Calculated properties

Within GGA-PBEsol, Na4Li2ZnGa2 (space group Cm) is found to have an atomic volume of 23.3 Å3/atom.
Within MACE-MPA-0 (machine-learned potential), Y3ScIn2N6 (space group Pmmm) is found to have an atomic volume of 13.7 Å3/atom.
SnGeSi (space group C2/m) was studied in GGA-PBEsol, where its atomic volume equals 25.3 Å3/atom.
Ba2ZnTeO6 (space group Fm-3m) was studied in PBEsol+U, where its atomic volume equals 13.2 Å3/atom.
Within GGA-PBEsol, Y2AsPO8 (space group I-4m2) is found to have an atomic volume of 12.5 Å3/atom.
MgIn (space group P4/mmm) was studied in GGA-PBE, where its atomic volume equals 23.5 Å3/atom. In experiments on it, the volume is 23.03 Å³/atom (diffraction).
2H-silicon carbide was studied in PET-OMat-S (machine-learned potential), where its atomic volume equals 10.5 Å3/atom. Experiment gives it a volume of 10.34 Å³/atom (diffraction).
Within GGA-PBEsol, RhCo (space group R-3m) is found to have an atomic volume of 12.3 Å3/atom.